Computed values

| Crystal | Symmetry | System | Theory | Remark | Result | experiment |
|---|---|---|---|---|---|---|
| Ga2BP3 | Cmc21 | - | PBEsol+D3 | - | mean electron mass 0.30 m_e | - |
| RbSnP (rubidium tin phosphide) | P3m1, no. 156 | - | DFT-r2SCAN | - | mean electron mass 0.15 m_e | - |
| ordered MgTe<sub>0.25</sub>Se<sub>0.75</sub> | P6<sub>3</sub>mc, no. 186 | - | MS2 | - | energy of mixing from MgTe and MgSe in the P63mc structure 10.89 meV/atom | - |
| InGa2P3 | I-4m2 | - | PET-MAD-S 1.6 (machine-learned potential) | - | volume 22.0 Å³/atom | - |
| Ti-Ag compound TiAg | Pmma, no. 51 | - | DFT-r2SCAN | - | density of states within about 0.2 eV of the Fermi level 0.733 states/eV per atom; mean Fermi velocity 3.855 10⁵ m/s; spin polarisation near the Fermi level -2.96 %; largest spin moment on one atom 1.170 μB | - |
| Rh-In compound RhIn<sub>2</sub> | Fm-3m, no. 225 | - | DFT-PBEsol | - | density of states within about 0.2 eV of the Fermi level 0.514 states/eV per atom; mean Fermi velocity 8.478 10⁵ m/s; shear modulus (Hill average) 31.89 GPa; Young's modulus (Hill average) 87.15 GPa; elastic constant C11 150.2 GPa; elastic constant C12 87.76 GPa | - |
| Nd<sub>2</sub>AuZnSi<sub>2</sub> (neodymium gold zinc silicide) | P-6m2, no. 187 | pressurized to 4 GPa | DFT-PBEsol | - | change in volume -4.989 % | - |
| RbKS | F-43m | - | TASK | doubtful | hole mass (harmonic mean over directions) 3.864 m_e | - |
| Ca-Y-Lu-Ni compound Ca<sub>3</sub>YLu<sub>2</sub>Ni<sub>6</sub> | Cmmm, no. 65 | - | PET-OMat-S (machine-learned potential) | - | bulk modulus 60 GPa | - |
| B2 RuAl | Pm-3m, no. 221 | biaxial ε<sub>∥</sub> = -0.5%, (110) plane | DFT-PBEsol | - | volume 13.1 Å³/atom | unstrained RuAl (Pm-3m): volume 13.39 Å³/atom (diffraction) |
| NbO (niobium oxide) | Pm-3m, no. 221 | ε_[111] = +1%, uniaxial | DFT-r2SCAN | - | calculated band gap 0.00 eV | unstrained NbO (NaCl type, Pm-3m): band gap 0 eV (a metal, no gap) |
| MgScB<sub>4</sub> (magnesium scandium boride) | Pmmm, no. 47 | superlattice period 1 + 1 | DFT-r2SCAN | - | phonon-limited resistivity at 300 K 10.0 μΩ cm | - |